With SevenNet-l3i5 (machine-learned potential), we obtain for Na2YInO4 (P2/m) (remark: without LO-TO splitting) a highest-frequency Γ mode without LO–TO splitting of 494 cm-1. With DFT (r2SCAN), we obtain for AgGa2PTe2 (I-4m2) (remark: without LO-TO splitting) a highest-frequency Γ mode without LO–TO splitting of 331 cm-1. Calculations on RbIO3 (R3m) with DFT (r2SCAN) (remark: without LO-TO splitting) yield a highest-frequency Γ mode without LO–TO splitting of 755 cm-1. With DFT-PBEsol, we obtain for beta-NaFeO2-type MgSiN2 ((100) plane strained biaxially by +0.75%) (remark: without LO-TO splitting) a highest-frequency Γ mode without LO–TO splitting of 935 cm-1. As measured, unstrained MgSiN2 (wurtzite-derived orthorhombic, Pna21) has a highest zone-centre phonon of 1026 cm⁻¹ (powder, Raman). Calculations on K2NaH2F (Cm) ((001) plane strained biaxially by +2.4%) with DFT (r2SCAN) (remark: without LO-TO splitting) yield a highest-frequency Γ mode without LO–TO splitting of 909 cm-1. Calculations on Ta2Pd (Fmmm) with DFT (r2SCAN) (remark: without LO-TO splitting) yield a highest-frequency Γ mode without LO–TO splitting of 175 cm-1. Calculations on L21 TiFe2Ge with hybrid DFT (HSE06) (remark: without LO-TO splitting) yield a highest-frequency Γ mode without LO–TO splitting of 323 cm-1. Calculations on HfPt4 (I4/m) (in the unit cell of VPt4) with DFT-PBEsol (remark: without LO-TO splitting) yield a highest-frequency Γ mode without LO–TO splitting of 186 cm-1. Calculations on CuYTe2 (R3m) with DFT (r2SCAN) (remark: without LO-TO splitting) yield a highest-frequency Γ mode without LO–TO splitting of 225 cm-1. Calculations on SrZrPbO5 (P-1) with DFT (r2SCAN) (remark: without LO-TO splitting) yield a highest-frequency Γ mode without LO–TO splitting of 758 cm-1. Calculations on KZn2InSe4 (I222) with DFT (r2SCAN) (remark: without LO-TO splitting) yield a highest-frequency Γ mode without LO–TO splitting of 326 cm-1. Calculations on K2Cd2OSe2 (C2/m) ((010) plane strained biaxially by +1.5%) with hybrid DFT (HSE06) (remark: without LO-TO splitting) yield a highest-frequency Γ mode without LO–TO splitting of 562 cm-1. With rVV10, we obtain for Cu2SnCl6 (R3) (remark: without LO-TO splitting) a highest-frequency Γ mode without LO–TO splitting of 271 cm-1. Calculations on Al4C2SSe (I-4) (+3.6% shear strain between [100] and [001]) with DFT-PBEsol (remark: without LO-TO splitting) yield a highest-frequency Γ mode without LO–TO splitting of 757 cm-1. With DFT-PBEsol, we obtain for Sn2PbSi5 (P-42m) (on the lattice of Sn2GeSi5) (remark: without LO-TO splitting) a highest-frequency Γ mode without LO–TO splitting of 470 cm-1. Calculations on Ga4N3As (Pmm2) with hybrid DFT (HSE06) (remark: without LO-TO splitting) yield a highest-frequency Γ mode without LO–TO splitting of 618 cm-1. Calculations on Sc2ZnPd (Fm-3m) with hybrid DFT (HSE06) (remark: without LO-TO splitting) yield a highest-frequency Γ mode without LO–TO splitting of 233 cm-1. With DFT-PBEsol, we obtain for hcp Cd (uniaxial strain ε = -2.25% along [11-20]) (remark: without LO-TO splitting) a highest-frequency Γ mode without LO–TO splitting of 106 cm-1. With PET-OMat-S (machine-learned potential), we obtain for HgYAuGa (F-43m) (on the lattice of MgYAuGa) (remark: without LO-TO splitting) a highest-frequency Γ mode without LO–TO splitting of 149 cm-1. With DFT-PBEsol, we obtain for InTaO4 (C2/m) (remark: without LO-TO splitting) a highest-frequency Γ mode without LO–TO splitting of 896 cm-1. As measured, InTaO4 (P2/c) has a highest zone-centre phonon of 829 cm⁻¹ (powder, Raman scattering). Calculations on TaNb2Cr2Mo (Cmmm) (-1.2% biaxial strain in the (010) plane) with CHGNet 0.3.0 (machine-learned potential) (remark: without LO-TO splitting) yield a highest-frequency Γ mode without LO–TO splitting of 264 cm-1. With DFT-PBEsol, we obtain for Mg3Y3AuSi2 (P-62m) (remark: without LO-TO splitting) a highest-frequency Γ mode without LO–TO splitting of 306 cm-1. Calculations on GaAsO4 (Cmmm) with DFT-PBEsol (remark: without LO-TO splitting) yield a highest-frequency Γ mode without LO–TO splitting of 798 cm-1. Calculations on Ti2V3Pd (R-3m) with DFT (r2SCAN) (remark: without LO-TO splitting) yield a highest-frequency Γ mode without LO–TO splitting of 369 cm-1. Calculations on CoNi3 (I4/mmm) with DFT-PBEsol (remark: without LO-TO splitting) yield a highest-frequency Γ mode without LO–TO splitting of 289 cm-1. With rVV10, we obtain for Ti2GeSSe5 (P3m1) (remark: without LO-TO splitting) a highest-frequency Γ mode without LO–TO splitting of 332 cm-1. With DFT (r2SCAN), we obtain for NbMo3Al4 (Pm) (remark: without LO-TO splitting) a highest-frequency Γ mode without LO–TO splitting of 374 cm-1. Calculations on β-PbO2 (ε_biax = +2.4% in the (100) plane, all other strains zero) with DFT-PBEsol (remark: without LO-TO splitting) yield a highest-frequency Γ mode without LO–TO splitting of 562 cm-1. Measurements on unstrained PbO2 (P42/mnm) find a highest zone-centre phonon of 653 cm⁻¹ (Raman). With GFN1-xTB (tight binding), we obtain for ordered Sn0.625Si0.375 (P-43m) (remark: without LO-TO splitting) a highest-frequency Γ mode without LO–TO splitting of 353 cm-1. Calculations on Nb3FeRh2 (P4/mmm) with PET-OMat-S (machine-learned potential) (remark: without LO-TO splitting) yield a highest-frequency Γ mode without LO–TO splitting of 214 cm-1. With HSE12s, we obtain for MoRuHg (I4mm) (remark: without LO-TO splitting) a highest-frequency Γ mode without LO–TO splitting of 260 cm-1. Calculations on Bi6WO12 (R-3) (+3% shear strain between [1-100] and [11-20]) with DFT-PBEsol (remark: without LO-TO splitting) yield a highest-frequency Γ mode without LO–TO splitting of 784 cm-1.